GGA-PBEsol predicts that InB3N4 [Cm] ((001) biaxial strain, ε_∥ = +1%, ε_⊥ = 0) has a calculated bandgap energy of 0.76 eV.
HSE predicts that Hf2PtPd [P4/mmm] has a calculated bandgap energy of 0.00 eV.
B1WC predicts that Ga5Al3Sb4As4 [Amm2] (+3% uniaxial strain along [100], other dimensions held) has a calculated bandgap energy of 0.71 eV.
r2SCAN+D3(BJ) predicts that Sr2SnO4 [Cmce] ((100) biaxial strain, ε = -3%) has a calculated bandgap energy of 4.07 eV. Experiment gives unstrained Sr2SnO4 (Cmce) an optical gap of 4.6 eV (roughly, at an unstated temperature, by optical absorption).